First-principles data

LDA gives fluorite-type nickel disilicide a DOS within ~0.2 eV of EF of 0.293 states/eV per atom and a mean magnitude of the group velocity on the Fermi surface of 6.700 10⁵ m/s.

PBE gives CoRh (R-3m) a net magnetic moment μ of 1.15 μB/atom.

MACE-MPA-0 (machine-learned potential) gives a neutral Al vacancy (VAl) (3-fold site) in Al9Sr5 (R-3m) (Sr-rich environment, 28 atoms per supercell) a defect formation enthalpy ΔHf of 0.66 eV.

PBE+D3(BJ) predicts that an isolated sheet of α-stannous oxide (4-layer slab) has a computed lowest direct band-gap energy E_dir of 1.797 eV. In the lab, bulk SnO (P4/nmm) shows a smallest direct gap of 2.5 eV.

PBEsol gives NiFe (R-3m) a DOS within ~0.4 eV of EF of 1.081 states/eV per atom, a spin polarization P close to the Fermi level of -38.05 % and a max. atomic spin moment ms of 2.424 Bohr magnetons. In the lab, NiFe (alloy, Fm-3m) shows an ordered moment of 2.6 μB (for Fe, neutron diffuse scattering).

PET-OMat-S (machine-learned potential) gives Fe3Re(10-11) surface (P6_3/mmc) (thickness t = 8.8 Å) a surface energy per unit area of 3.16 J/m2.

PBEsol gives ZnHgSe2(11-20) surface (P3m1) (thickness t = 6.2 Å) an average nearest-neighbor distance ⟨dNN⟩ of 2.454 angstrom, a slab thickness between the outermost nuclei of 4.670 angstrom and a minimum interatomic distance of 2.381 angstrom.

SevenNet-l3i5+D3(BJ) (machine-learned potential) predicts that PtSnS4 (P2/m) has a lowest zone-center optical phonon frequency (negative if imaginary) of 81.12 cm-1.

BLYP gives wurtzite aluminum nitride(10-10) surface (P6_3mc) (thickness t = 16.3 Å) a VBM depth below vacuum of 5.25 eV. Measurements on AlN (P63mc) find an ionisation energy of 9.5 eV (air-exposed epitaxial film, unchanged after sputter and anneal, synchrotron ARUPS).

PBE gives AlCuCoMn(110) surface (P4mm) (thickness t = 6.3 Å) (remark: not the ground state) a surface energy per unit area of 1.60 J/m2.

PET-MAD-S 1.6 (machine-learned potential) gives NbSi3C4(11-20) surface (R3m) (thickness t = 4.7 Å) a surface energy per unit area of 2.52 J/m2.

HSE06@PBE predicts that an isolated sheet of MoWTe4 (C2/m) (3-layer slab) has a computed band gap of 1.19 eV.

PBEsol predicts that Al4CuRu (R-3m) has a formation energy from the elements of -0.23 eV atom⁻¹.

vdW-DF gives As substituting for Se (AsSe) (site 1 of 4) in ReMoW2Se8 (Pmm2) (1 out of 16) (remark: doubtful: it includes the strain energy of another functional's geometry) a substitution energy of 1.19 eV.

RPBE gives CuAlCr4S8 (I-4m2) a computed electronic gap between occupied and empty levels of 0.191 eV.

LDA gives CoBe(110) surface (Pm-3m) (thickness t = 11.0 Å) (remark: doubtful: it includes the strain energy of another functional's geometry) a surface energy per unit area of 3.23 J/m2.